DFT results

Li6O2ClBr (P4/mmm), -2% biaxial strain in the (001) plane; DFT (r2SCAN); volume: 11.6 Å³/atom
PdNi3GeSi3 (Pm), +1% biaxial strain in the (100) plane; PET-OMAD-S (machine-learned potential); volume: 13.0 Å³/atom
Zr3HfO8 (P-4m2), +2.25% biaxial strain in the (001) plane; MACE-MPA-0 (machine-learned potential); volume: 12.1 Å³/atom
Ag3SCl (R3); vdW-DF-cx; volume: 21.3 Å³/atom
ThGa2 (I41/amd), +1.6% biaxial strain in the (001) plane; MACE-MPA-0 (machine-learned potential); volume: 22.9 Å³/atom; vs observed: unstrained ThGa2 (I41/amd): volume 22.10 Å³/atom (diffraction)
Mg14SiBi (Amm2); DFT (PBE); volume: 22.7 Å³/atom
PbHgSSe (R3m); DFT-LDA; volume: 30.5 Å³/atom
Li6InAuS4 (R-3); DFT (PBEsol); volume: 18.0 Å³/atom